Simulation summary

r2SCAN+SOC predicts that BaMg$_{2}$Au$_{2}$ in I4/mmm has an atomic volume of 25.0 Å³ per atom.
HSE gives InSnAs in F$\bar{4}$3m an atomic volume of 28.8 Å³ per atom.
GGA-PBEsol gives Pb4SSe2Te in P4/mmm (+1% biaxial strain in the (001) plane) an atomic volume of 29.6 Å³ per atom.
HISS predicts that PtTe$_{5}$ in P2/m has an atomic volume of 29.6 Å³ per atom.
r2SCAN+rVV10 predicts that Ba2Cu3AgO4 in C2/m (at 4.5 GPa) has an atomic volume of 15.8 Å³ per atom.
PET-OMat-S+D3(BJ) (machine-learned potential) gives Cd3Mg2Te5 in Imm2 an atomic volume of 34.0 Å³ per atom.
GGA-PBEsol predicts that Sn$_{4}$GeSe$_{5}$ in I4 has an atomic volume of 25.6 Å³ per atom.
HSE gives Ruddlesden–Popper Sr$_{3}$Ti$_{2}$O$_{7}$ an atomic volume of 12.8 Å³ per atom. As measured, it has a volume of 12.92 Å³/atom (diffraction).